Simulation summary

[r2SCAN meta-GGA] Ge2Ni2PtTi (space group P4mm, #99): calculated E_gap = 0.00 eV
[HISS] AuNi5Pt4 (space group P4/mmm, #123), spin-restricted: calculated E_gap = 0.00 eV
[r2SCAN meta-GGA] Ca3GeHfO7 (space group I4mm, #107): effective mass of electrons = 0.54 m0
[DFT-LDA] MgHg5S2Te4 (space group P3m1): calculated E_gap = 0.00 eV
[vdW-DF-C09] Sn4SeS3Te4 (space group Cm) (remark: doubtful: it includes the strain energy of another functional's geometry): enthalpy of formation = -0.28 eV atom⁻¹
[r2SCAN meta-GGA] MoS3TeW, free-standing 2D crystal, ε_biax = +1.6% in plane (remark: doubtful): electron affinity (EA) = 4.79 eV
[r2SCAN meta-GGA] AgHfTi (space group I4mm, #107): mean atomic volume = 18.7 Å3/atom
[DFT (PBEsol)] θ-Al2Cu (space group I4/mcm): density of electronic states g(E) within roughly 0.2 eV on either side of the Fermi level = 0.344 states/eV per atom
[SevenNet-0 (machine-learned potential)] AuRhSe2 (space group P6_3/mmc, #194): wavenumber of the lowest-lying optical phonon at the Brillouin zone centre (negative if imaginary) = 22.02 1/cm
[DFT (PBEsol)] CrPPt6 (space group P4/mmm, #123): total magnetic moment per atom = 0.48 μ_B/atom
[PET-OMat-S (machine-learned potential)] In4GaPSb4 (space group R3m): compression modulus = 39 GPa
[MEAM (force field)] SiC (space group P-4m2), +1% biaxial strain in the (001) plane: mean atomic volume = 10.6 Å3/atom; vs experiment: unstrained SiC (R3m): volume = 10.34 Å³/atom (diffraction)
[MACE-MPA-0 (machine-learned potential)] CoFe2 (space group P-3m1, #164), (0001) in-plane biaxial strain of +2.4%: mean atomic volume = 12.1 Å3/atom
[SCAN] MoN5Ti4 (space group I4/mmm, #139), in the HfTi4N5 lattice: density of electronic states g(E) within roughly 0.2 eV on either side of the Fermi level = 0.452 states/eV per atom
[r2SCAN meta-GGA] B8NbV7 (space group C2, #5), (001) in-plane biaxial strain of +1%: density of electronic states g(E) within roughly 0.4 eV on either side of the Fermi level = 0.349 states/eV per atom, strain energy per atom = 4.101 meV/atom, mean in-plane stress (negative in compression) = 6.854 GPa
[LDA (VWN)] Mo3Ta3W2 (space group Immm, #71), under uniaxial strain of +2.4% in the [010] direction: density of electronic states g(E) within roughly 0.2 eV on either side of the Fermi level = 0.478 states/eV per atom
[HSE12] Co4FePtNi12 (space group P-1), +2% uniaxial strain along [100]: calculated E_gap = 0.00 eV
[DFT (PBEsol)] Cd4S3Se (space group Pm), +3% shear strain between [100] and [001]: effective mass of electrons = 0.10 m0
[DFT (PBEsol)] Cd3MgSSe3 (space group P3m1, #156): mean atomic volume = 26.8 Å3/atom
[r2SCAN meta-GGA] ReRu3Co2 (space group Amm2): mean atomic volume = 12.6 Å3/atom
[HSE06 hybrid DFT] IrAl2 (space group Fm-3m), -2% uniaxial strain along [111]: calculated E_gap = 0.00 eV
[r2SCAN meta-GGA] FeO6Pb2W (space group Fm-3m, #225): mean atomic volume = 12.7 Å3/atom
[DFT (PBEsol)] Ag3In4Ni5 (space group P3m1, #156), under uniaxial strain of +4.5% in the [11-20] direction (remark: doubtful): strain energy per atom = 3.226 meV/atom
[PET-OMat-S (machine-learned potential)] Fe5Nb4Zr (space group P4/mmm, #123), 6 GPa: G_VRH = 52.28 GPa, polycrystalline Young's modulus (Hill) = 144.1 GPa, C11 = 266.1 GPa, C12 = 160.4 GPa, C13 = 165.5 GPa, C33 = 263.8 GPa